Simulation summary

TaW₂ in No. 164 / PBEsol, at 300 K with vibrations / finite-temperature volume V at room temperature (DFT-PBEsol, vibrations included) 16.28 Å³/atom
Ac₄Ir₃ in No. 220 / PBEsol, at 300 K with vibrations / finite-temperature volume V at room temperature (DFT-PBEsol, vibrations included) 27.71 Å³/atom
Fe₃Ni₂B₄ in No. 71 / PBEsol, at 300 K with vibrations / finite-temperature volume V at room temperature (DFT-PBEsol, vibrations included) 8.51 Å³/atom
NaCl-type lanthanum monoxide / PBEsol, at 300 K with vibrations / finite-temperature volume V at room temperature (DFT-PBEsol, vibrations included) 16.71 Å³/atom
TmCd₃ in No. 63 / PBEsol, at 300 K with vibrations / finite-temperature volume V at room temperature (DFT-PBEsol, vibrations included) 22.28 Å³/atom; vs measured: volume = 22.60 Å³/atom (diffraction)
Ti5Si3N in P63/mcm / PBEsol, at 300 K with vibrations / finite-temperature volume V at room temperature (DFT-PBEsol, vibrations included) 13.46 Å³/atom
Os3Ge7 in Im-3m / PBEsol, at 300 K with vibrations / finite-temperature volume V at room temperature (DFT-PBEsol, vibrations included) 16.56 Å³/atom
Zr2BN in Cmcm / PBEsol, at 300 K with vibrations / finite-temperature volume V at room temperature (DFT-PBEsol, vibrations included) 12.70 Å³/atom
MAX-phase Ti₂GeC / PBEsol, at 300 K with vibrations / finite-temperature volume V at room temperature (DFT-PBEsol, vibrations included) 13.14 Å³/atom
TbMg in Pm-3m / PBEsol, at 300 K with vibrations / finite-temperature volume V at room temperature (DFT-PBEsol, vibrations included) 26.68 Å³/atom; vs measured: volume = 26.96 Å³/atom (diffraction)
LiPdH in P4/mmm / PBEsol, at 300 K with vibrations / finite-temperature volume V at room temperature (DFT-PBEsol, vibrations included) 10.31 Å³/atom
LiSmHoAl in F-43m / PBEsol, at 300 K with vibrations / finite-temperature volume V at room temperature (DFT-PBEsol, vibrations included) 24.02 Å³/atom
SrPd₂Si₂ in No. 139 / PBEsol, at 300 K with vibrations / finite-temperature volume V at room temperature (DFT-PBEsol, vibrations included) 18.34 Å³/atom
Tm₂GaGe₂ in No. 127 / PBEsol, at 300 K with vibrations / finite-temperature volume V at room temperature (DFT-PBEsol, vibrations included) 20.33 Å³/atom
Sc2Os3Al in P63/mmc / PBEsol, at 300 K with vibrations / finite-temperature volume V at room temperature (DFT-PBEsol, vibrations included) 16.36 Å³/atom
Sc₃B₂N₃ in No. 65 / PBEsol, at 300 K with vibrations / finite-temperature volume V at room temperature (DFT-PBEsol, vibrations included) 10.12 Å³/atom
Nb5B3C in Cmcm / PBEsol, at 300 K with vibrations / finite-temperature volume V at room temperature (DFT-PBEsol, vibrations included) 12.18 Å³/atom
beryllium oxide in No. 136 / PBEsol, at 300 K with vibrations / finite-temperature volume V at room temperature (DFT-PBEsol, vibrations included) 7.25 Å³/atom; vs measured: volume = 6.97 Å³/atom (diffraction)
Sr2La2Sb3 in Fdd2 / PBEsol, at 300 K with vibrations / finite-temperature volume V at room temperature (DFT-PBEsol, vibrations included) 33.21 Å³/atom
thorium dodecaboride in No. 225 / PBEsol, at 300 K with vibrations / finite-temperature volume V at room temperature (DFT-PBEsol, vibrations included) 8.41 Å³/atom
Na₃TbCd₂Pb₂ in No. 42 / PBEsol, at 300 K with vibrations / finite-temperature volume V at room temperature (DFT-PBEsol, vibrations included) 26.07 Å³/atom
DyPaN₂ in No. 166 / PBEsol, at 300 K with vibrations / finite-temperature volume V at room temperature (DFT-PBEsol, vibrations included) 14.61 Å³/atom
YbCuAl in P-62m / PBEsol, at 300 K with vibrations / finite-temperature volume V at room temperature (DFT-PBEsol, vibrations included) 18.55 Å³/atom
LaTc₂P₂ in No. 139 / PBEsol, at 300 K with vibrations / finite-temperature volume V at room temperature (DFT-PBEsol, vibrations included) 17.32 Å³/atom